{"compound": "HgGaAlO4", "space_group": "R3m", "method": "PBEsol", "lattice constant a [Å]": 3.138, "c [Å]": 28.07, "crystal density [g cm⁻³]": 7.519, "mean NN distance [Å]": 1.957, "min. Al–1NN distance [Å]": 1.976, "longest Al bond length in the first coordination shell [Å]": 2.063}
{"compound": "P2Te2Se", "system": "atomically thin sheet", "method": "HSE06", "valence band maximum below the vacuum level [eV]": 4.69}
{"compound": "Y2HfSiO7", "space_group": "Cm", "method": "PBEsol", "crystal density [g cm⁻³]": 5.218, "mean NN distance [Å]": 1.851, "lattice constant a [Å]": 6.774, "cell length b [Å]": 9.190, "c [Å]": 5.169, "conventional-cell β [°]": 101.0}
{"compound": "Al3PAsSb", "space_group": "P3m1", "method": "PBEsol", "orientationally averaged effective hole mass (harmonic average) [mₑ]": 0.245, "G_VRH [GPa]": 36.37, "Young's modulus E in the Hill approximation [GPa]": 92.54, "single-crystal elastic constant C11 [GPa]": 122.2, "single-crystal elastic constant C12 [GPa]": 42.35}
{"compound": "Co2FeAl", "space_group": "Cmcm", "method": "EAM (force field)", "G_VRH [GPa]": 57.59, "Young's modulus E in the Hill approximation [GPa]": 152.2, "highest zone-center phonon frequency of the computed cell [cm^-1]": 364.1, "ΔE relative to the Cmmm ordered structure (50% unlike pairs) [meV per atom]": 1.368}
{"compound": "In3Na5O4", "space_group": "C2/m", "method": "SevenNet-0 (machine-learned potential)", "lowest optical phonon frequency at Γ (imaginary shown as negative) [cm^-1]": -131.5}
{"compound": "CdCl2", "space_group": "P-4m2", "method": "MACE-MPA-0+D3(BJ) (machine-learned potential)", "volume per atom [Å^3/atom]": 29.3, "experiment": "CdCl2 (R-3m): volume = 24.94 Å³/atom (diffraction)"}
{"compound": "ZrTiSnSe6", "system": "atomically thin sheet, both in-plane lattice constants changed by +2.4%", "method": "PBE", "calculated minimum vertical band gap [eV]": 0.692}
{"compound": "Ru", "method": "MS2", "density of electronic states g(E) within roughly 0.2 eV on either side of the Fermi level [states/eV per atom]": 0.786}
{"compound": "AuAsF4", "space_group": "Cmmm", "system": "under an applied pressure of 8 GPa", "method": "PBEsol", "calculated band gap [eV]": 0.00}
{"compound": "In3GaSe2S2", "space_group": "P3m1", "method": "PBE+D3(BJ)", "orientationally averaged effective hole mass (harmonic average) [mₑ]": 0.209, "G_VRH [GPa]": 16.51, "Young's modulus E in the Hill approximation [GPa]": 41.61, "single-crystal elastic constant C11 [GPa]": 74.38, "single-crystal elastic constant C12 [GPa]": 23.99}
{"compound": "TiVGe4", "space_group": "F222", "system": "(001) biaxial strain, ε = -2.4%", "method": "PET-OMAD-S (machine-learned potential)", "volume per atom [Å^3/atom]": 14.3}